Computed values

Compound	Space group	System	Theory	Result	expt.
ordered NiHf0.5Ti0.5O3	R3	ε_biax = -0.8% in the (0001) plane	LDA+U	largest spin moment on one atom 1.694 μB	-
ordered Ba0.5Sr0.5ZrO3	Amm2	(001) biaxial strain, ε∥ = +4.5%, ε⊥ = 0	SevenNet-l3i5 (machine-learned potential)	energy relative to the unstrained cell 60.23 meV/atom; mean in-plane stress, positive in tension 12.79 GPa	-
ordered IrNi3Ge0.5Si3.5	Pm	ε_biax = -1% in the (001) plane	r²SCAN	volume 13 Å³ per atom	-
MnFe2	Cmmm	+1% biaxial strain in the (001) plane	revPBE	net magnetic moment 1.8 μB per atom	-
Sn3S2Se	P-3m1	-0.5% uniaxial strain along [11-20]	GGA-PBEsol	mean transverse strain 0.167 %	-
spinel magnesium gallate	-	-	MACE-MPA-0 (machine-learned potential)	bulk modulus 159 GPa	bulk modulus = 192 GPa (spinel, single crystal, 298 K, calculated from measured stiffnesses)
TaNbVC2	R3m	uniaxially strained by +2.25% along [0001]	r²SCAN	density of states within about 0.2 eV of the Fermi level 0.395 states/eV per atom; energy relative to the unstrained cell 7.121 meV/atom; uniaxial stress, positive in tension 8.368 GPa	-
CrGaF5	Immm	-	MACE-MPA-0 (machine-learned potential)	lowest optical phonon at the zone centre (negative if imaginary) -85.17 cm⁻¹	-
Ca2AuGaO4	P4/mmm	-	GGA-PBE	lattice constant a 4.151 Å; lattice constant c 6.379 Å; density 6.207 g/cm³; mean distance to the nearest neighbour 2.209 Å	-
ordered Mg0.5Zn0.5Sn0.5Ge0.5O3	R3	P = 4 GPa	GGA-PBEsol	hole mass (harmonic mean over directions) 2.157 m_e	-
ScIn2GaO6	R3	-	GGA-PBEsol	elastic Debye temperature 497.0 K	-
Fe2Co3Ni3	P-4m2	+1% biaxial strain in the (001) plane, other dimensions held	DFT-LDA	mean distance to the nearest neighbour 2.432 Å; shortest distance from Co to its first shell of neighbours 2.431 Å; longest distance from Co to its first shell of neighbours 2.473 Å	-
layered perovskite Sr2RuO4	I4/mmm	-2.4% biaxial strain in the (001) plane, other dimensions held	revPBE	density of states within about 0.2 eV of the Fermi level 0.433 states/eV per atom	-
ferrite (iron)	-	ε_biax = +3% in the (001) plane	DFT-LDA	volume 11 Å³ per atom	unstrained Fe (Im-3m): volume = 11.76 Å³/atom (298 K, diffraction)
Hf5GaSn3	P63/mcm	-1% uniaxial strain along [1-100]	GGA-PBEsol	volume 20 Å³ per atom	-
gadolinium oxyselenide (Gd2O2Se)	P-3m1	-	MACE-MPA-0 (machine-learned potential)	volume 18 Å³ per atom	volume = 17.81 Å³/atom (diffraction)